Calculated properties

Crystal & Space group & Case & experiment & Functional & Remark & Result \\
\hline
orthorhombic CsRbNiCl$_{5}$ & Imm2 & - & - & HSE06 & - & largest on-site spin moment 0.828 μ_B \\
monoclinic LaAuS$_{2}$ (010) surface & C2/m & 4.6 Å thick film & - & PBEsol & - & EA 3.43 eV \\
cubic nickel(II) orthosilicate & Fd$\bar{3}$m & - & volume = 9.30 Å³/atom (293 K, diffraction) & TM & doubtful & cell volume per atom 9.3 Å3/atom \\
monoclinic YFeF$_{6}$ (100) surface & C2/m & 5.2 Å thick film & - & HISS & - & magnetic moment per atom 0.62 μ_B/atom \\
ScAgZn2 & F-43m & (110) surface, 6.8 Å film & - & r2SCAN & - & work function 4.03 eV \\
orthorhombic MnCr$_{2}$WO$_{8}$ (100) surface & Cmmm & 9.5 Å thick film & - & WC & not the ground state & average DOS within approximately ±0.2 eV of the Fermi level 0.439 states/eV per atom; spin polarization near the Fermi level 89.73 %; largest on-site spin moment 4.094 μ_B \\
rhombohedral K$_{3}$MoO$_{3}$F$_{3}$ & R3 & Cl substituting for O, 1 out of 12 & - & HSE06 & - & lattice parameter a 6.265 Å; unit-cell edge length c 15.76 Å; average nearest-neighbor distance at the doped site 2.453 Å; atomic volume change ΔΩ/Ω$_{0}$ 3.118 % \\
tetragonal Cs$_{2}$VF$_{4}$ (100) surface & I4/mmm & 6.3 Å thick film & - & PBEsol & not the ground state & magnetic moment per atom 0.43 μ_B/atom \\
tetragonal dicobalt boride (100) surface & I4/mcm & 7.4 Å thick film & - & HSE06 & doubtful & work function 3.54 eV \\
cubic Ca$_{3}$SnSe$_{4}$ & Pm$\bar{3}$m & - & - & PBEsol & doubtful: the gap is so narrow that the bands may be inverted & conduction-band effective mass 0.06 m_e \\
delafossite silver aluminum oxide & R$\bar{3}$m & Br substituting for O, 1 out of 14 & - & r2SCAN & doubtful & substitution energy E$_{sub}$ 5.33 eV \\
double perovskite Sr$_{2}$InSbO$_{6}$ & - & neutral In vacancy, cell size N$_{atoms}$ = 40 & - & r2SCAN & - & average nearest-neighbor outward relaxation at the defect site 0.046 Å; max. displacement of host atoms 0.374 Å \\
tetragonal C3A & I4/mmm & Se substituting for O (next to 1 Al), 1 out of 30 & - & r2SCAN & - & lattice parameter a 3.672 Å; unit-cell edge length c 19.30 Å; average nearest-neighbor distance at the doped site 2.297 Å; atomic volume change ΔΩ/Ω$_{0}$ 3.159 % \\
triclinic AgGa$_{4}$Al$_{3}$ & P$\bar{1}$ & neutral Al vacancy (10-fold site), cell size N$_{atoms}$ = 32 & - & rVV10 & - & average DOS within approximately ±0.4 eV of the Fermi level 0.383 states/eV per atom \\
rhombohedral Zr$_{3}$NbC$_{2}$N$_{2}$ & R$\bar{3}$m & - & - & r2SCAN & - & lattice parameter a 3.248 Å; unit-cell edge length c 31.77 Å \\
tetragonal MgTiNi & P4/nmm & - & - & LDA & - & average DOS within approximately ±0.2 eV of the Fermi level 0.843 states/eV per atom \\
tetragonal ZrNiGe & P4/nmm & Bi substituting for Ge, 1 out of 8 & - & r2SCAN & - & average DOS within approximately ±0.4 eV of the Fermi level 0.538 states/eV per atom \\
beta-TaNO & P2$_{1}$/c & Re substituting for Ta, 1 out of 8 & - & r2SCAN & - & total magnetization of the cell 1.999 μ_B \\
tetragonal holmium orthoarsenate (110) surface & I4$_{1}$/amd & 5.0 Å thick film & - & PBEsol & - & ionization energy 6.76 eV \\
barium aluminum sulfide & - & thin film exposing the (100) face, ≈8-Å-thick layer, indices in the ordered crystal's lattice basis & - & TASK & - & ionization energy 6.70 eV \\
trigonal Ga$_{3}$Al$_{3}$P$_{5}$Sb & P3m1 & neutral antisite Al on the Ga sublattice (site 2 of 3), cell size N$_{atoms}$ = 36 & - & PBEsol & - & average DOS within approximately ±0.4 eV of the Fermi level 0.088 states/eV per atom \\
monoclinic WAlO$_{4}$ & C2/m & Se substituting for W, 1 out of 6 & - & OFR2 & doubtful: it includes the strain energy of another functional's geometry & substitution energy E$_{sub}$ 5.60 eV \\
chalcopyrite zinc silicon diphosphide & - & Pb substituting for Zn, 1 out of 8 & - & TASK & - & largest on-site spin moment 0.004 μ_B \\
tetragonal Sc$_{2}$Sb (101) surface & P4/nmm & 3.7 Å thick film & - & HSE06 & doubtful: it includes the strain energy of another functional's geometry & γ$_{surf}$ 1.47 J/m² \\
tetragonal gallium(III) antimonide (001) surface & P4$_{2}$/mnm & 4.3 Å thick film & - & SevenNet-0 (machine-learned potential) & - & γ$_{surf}$ 0.32 J/m² \\
monoclinic ordered GeS$_{0.125}$Se$_{0.875}$ & Pm & Br substituting for Se (site 3 of 5), 1 out of 14 & - & r2SCAN+rVV10 & - & lattice parameter a 4.493 Å; b-axis lattice constant 7.517 Å; unit-cell edge length c 10.98 Å; average distance from the dopant site to its 3 nearest neighbors 2.901 Å; atomic volume change ΔΩ/Ω$_{0}$ -0.749 % \\
monoclinic Ag$_{4}$Al$_{7}$ (001) surface & C2/m & 6.6 Å thick film & - & r2SCAN & - & average DOS within approximately ±0.2 eV of the Fermi level 0.300 states/eV per atom \\
tetragonal Hf$_{3}$Mn$_{2}$Pd (101) surface & P4/mmm & 9.0 Å thick film & - & AM05 & - & work function 2.99 eV \\
monoclinic In$_{3}$Al$_{3}$P$_{5}$Sb & Cm & neutral Al vacancy (next to 4 P), cell size N$_{atoms}$ = 36 & - & r2SCAN & - & average nearest-neighbor outward relaxation at the defect site -0.043 Å; max. displacement of host atoms 0.201 Å \\
orthorhombic SrPd$_{5}$Bi$_{2}$ (001) surface & Immm & 11.5 Å thick film & - & optB86b-vdW & - & average DOS within approximately ±0.2 eV of the Fermi level 0.740 states/eV per atom \\
hexagonal MgTa$_{3}$B$_{8}$ & P6/mmm & Ca substituting for Mg, 1 out of 4 & - & r2SCAN+SOC & - & substitution energy E$_{sub}$ -0.50 eV \\
tetragonal ScNiCu & I4mm & - & - & LDA & doubtful: it includes the strain energy of another functional's geometry & ΔH$_{f}$ -0.29 eV/atom \\